First-principles data

r2SCAN+rVV10 predicts that Rh2Co3PtAl2 [Pmmm] has a density of states N(E) averaged over approximately EF ± 0.2 eV of 0.453 states/eV per atom, a spin polarisation in the vicinity of the Fermi level of -50.71 % and a maximum spin magnetic moment on a single atom of 1.999 μB.
mBEEF predicts that MgCuZn2Se4 [I-42m] (+2% uniaxial strain along [100]) (remark: doubtful: the average over energy may be far from the value at the Fermi level itself, and can even change the other way) has a density of states N(E) averaged over approximately EF ± 0.2 eV of 0.670 states/eV per atom.
DFT (r2SCAN) predicts that Co5In2Ni [R3m] (on the lattice of Co5Pd2Ni) has a density of states N(E) averaged over approximately EF ± 0.2 eV of 0.677 states/eV per atom, a spin polarisation in the vicinity of the Fermi level of -53.93 % and a maximum spin magnetic moment on a single atom of 2.012 μB.
TM predicts that FeCo2Ge [P4/mmm] has a density of states N(E) averaged over approximately EF ± 0.2 eV of 0.475 states/eV per atom, a mean Fermi velocity ⟨vF⟩ of 3.776 10⁵ m/s, a spin polarisation in the vicinity of the Fermi level of -18.13 % and a maximum spin magnetic moment on a single atom of 2.778 μB.
hybrid DFT (HSE06) gives PdIn3Bi3 [I4mm] (remark: doubtful) a density of states N(E) averaged over approximately EF ± 0.2 eV of 0.409 states/eV per atom.
MS-B86bl gives SmMnSi [P4/nmm] (remark: doubtful) a density of states N(E) averaged over approximately EF ± 0.2 eV of 2.151 states/eV per atom, a spin polarisation in the vicinity of the Fermi level of 75.77 % and a maximum spin magnetic moment on a single atom of 5.515 μB.
HISS predicts that Sr2TiOsO6 [Fm-3m] has a density of states N(E) averaged over approximately EF ± 0.2 eV of 0.464 states/eV per atom.
MVS gives ZrPt7 [Fm-3m] a density of states N(E) averaged over approximately EF ± 0.2 eV of 0.873 states/eV per atom.
AM05 predicts that MnGeO3 (manganese metagermanate) [R32] (remark: not the ground state) has a density of states N(E) averaged over approximately EF ± 0.2 eV of 0.111 states/eV per atom, a spin polarisation in the vicinity of the Fermi level of 92.34 % and a maximum spin magnetic moment on a single atom of 4.423 μB. As measured, MnGeO3 (orthopyroxene (enstatite type), Pbca) has an ordered moment of 4.04 μB (for Mn, 4.2 K, second Mn sublattice, neutron diffraction).
rSCAN gives AlBiSe [Cmc21] a density of states N(E) averaged over approximately EF ± 0.2 eV of 0.152 states/eV per atom.
DFT (r2SCAN) gives Mo3Nb7 [C2/m] (on the lattice of Ta3Nb7) a density of states N(E) averaged over approximately EF ± 0.2 eV of 1.011 states/eV per atom.
DFT (PBEsol) predicts that Sn3Te2Se [R32] has a density of states N(E) averaged over approximately EF ± 0.2 eV of 0.369 states/eV per atom, a Voigt–Reuss–Hill shear modulus of 14.55 GPa, an E_Hill of 39.30 GPa, a single-crystal elastic constant C11 of 48.00 GPa, a single-crystal elastic constant C12 of 32.17 GPa and a single-crystal elastic constant C13 of 37.03 GPa.
hybrid DFT (HSE06) gives Heusler MnCo2Ge (+2% biaxial strain in the (111) plane, other dimensions held) a density of states N(E) averaged over approximately EF ± 0.2 eV of 0.592 states/eV per atom, a spin polarisation in the vicinity of the Fermi level of -48.21 %, a maximum spin magnetic moment on a single atom of 3.742 μB, a strain energy Es of 4.679 meV per atom and a mean in-plane stress σ∥ (positive = tensile) of 3.169 GPa. In the lab, unstrained MnCo2Ge (Fm-3m) shows an ordered moment of 3.25 μB (for Mn, XMCD).
optB88-vdW gives Ta2Nb3Pt [Cmmm] a density of states N(E) averaged over approximately EF ± 0.2 eV of 0.850 states/eV per atom.
DFT (PBEsol) predicts that V2C (divanadium carbide) [I4/mcm] has a density of states N(E) averaged over approximately EF ± 0.2 eV of 0.462 states/eV per atom.
LAK predicts that Zr2Ti4GeAs2 [Amm2] has a density of states N(E) averaged over approximately EF ± 0.2 eV of 0.399 states/eV per atom.
DFT-LDA gives Ru2AlB2 [Cmmm] a density of states N(E) averaged over approximately EF ± 0.2 eV of 0.338 states/eV per atom.
DFT (r2SCAN) gives Pt8Ag [I4/mmm] a density of states N(E) averaged over approximately EF ± 0.2 eV of 1.102 states/eV per atom.
r2SCAN+D3(BJ) gives HfTiVTe6 [P3m1] a density of states N(E) averaged over approximately EF ± 0.2 eV of 0.505 states/eV per atom, a spin polarisation in the vicinity of the Fermi level of 45.77 % and a maximum spin magnetic moment on a single atom of 1.700 μB.
DFT-LDA predicts that AgCu2AlTe4 [I-42m] has a density of states N(E) averaged over approximately EF ± 0.2 eV of 0.607 states/eV per atom.
DFT-LDA predicts that UCoSn5 [P4/mmm] has a density of states N(E) averaged over approximately EF ± 0.2 eV of 1.540 states/eV per atom, a spin polarisation in the vicinity of the Fermi level of 46.14 % and a maximum spin magnetic moment on a single atom of 1.776 μB.
mBEEF gives TiVCr2N4 [Pmm2] (at 4.5 GPa) (remark: doubtful) a density of states N(E) averaged over approximately EF ± 0.2 eV of 0.260 states/eV per atom, a spin polarisation in the vicinity of the Fermi level of -83.74 % and a maximum spin magnetic moment on a single atom of 2.578 μB.
PBEsol+SOC predicts that Mo3Ta5 [P4/mmm] has a density of states N(E) averaged over approximately EF ± 0.2 eV of 0.824 states/eV per atom.
hybrid DFT (HSE06) gives Cu5Fe [Cmmm] a density of states N(E) averaged over approximately EF ± 0.2 eV of 0.259 states/eV per atom, a spin polarisation in the vicinity of the Fermi level of -10.57 % and a maximum spin magnetic moment on a single atom of 3.494 μB.